We ran PBE on rhombohedral Ba₂Au₃Sb₃O₈ (space group R32) (at 2.5 GPa) and found that its atomic volume is 16.2 Å³ per atom.
We ran LDA on defect chalcopyrite HgAl₂Te₄ and found that its atomic volume is 30.9 Å³ per atom.
When tetragonal Ni (space group I4/mmm) is calculated with EAM (force field), the atomic volume is 10.9 Å³ per atom. In the lab, Ni (Fm-3m) shows a volume of 10.94 Å³/atom (diffraction).
When Pb5SSe4 (space group Immm) is calculated with PET-OMat-S (machine-learned potential), the atomic volume is 29.4 Å³ per atom.
We ran PBE on NiCu2Zn (space group P4/mmm) (+0.8% uniaxial strain along [110]) and found that its atomic volume is 12.1 Å³ per atom. As measured, unstrained NiCu2Zn (P4/mmm) has a volume of 12.01 Å³/atom (diffraction).
When Cs2NaSbCl6 double perovskite (space group Fm-3m) is calculated with PET-OMat-S (machine-learned potential), the atomic volume is 32.9 Å³ per atom.
When Ru3Ni (space group Immm) (at 4.5 GPa) is calculated with PBEsol, the atomic volume is 12.6 Å³ per atom.
We ran GFN1-xTB (tight binding) on GeSi5N8 (space group Pm) (+1% uniaxial strain along [010]) and found that its atomic volume is 11.6 Å³ per atom.
When NbSiC2 (space group P63mc) (at 8 GPa) is calculated with PET-OMAD-S (machine-learned potential), the atomic volume is 11.8 Å³ per atom.
When tetragonal Ti₅CN₄ (space group I4/m) (-0.8% biaxial strain in the (001) plane) is calculated with GFN1-xTB (tight binding), the atomic volume is 9.3 Å³ per atom.
We ran r2SCAN+D3(BJ) on hexagonal MoReS₂Se₂ (space group P6̄m2) (+1% biaxial strain in the (0001) plane) and found that its atomic volume is 18.9 Å³ per atom.
We ran r2SCAN+D4 on orthorhombic K₅RbS₆ (space group Amm2) (-4.5% biaxial strain in the (100) plane) and found that its atomic volume is 29.5 Å³ per atom.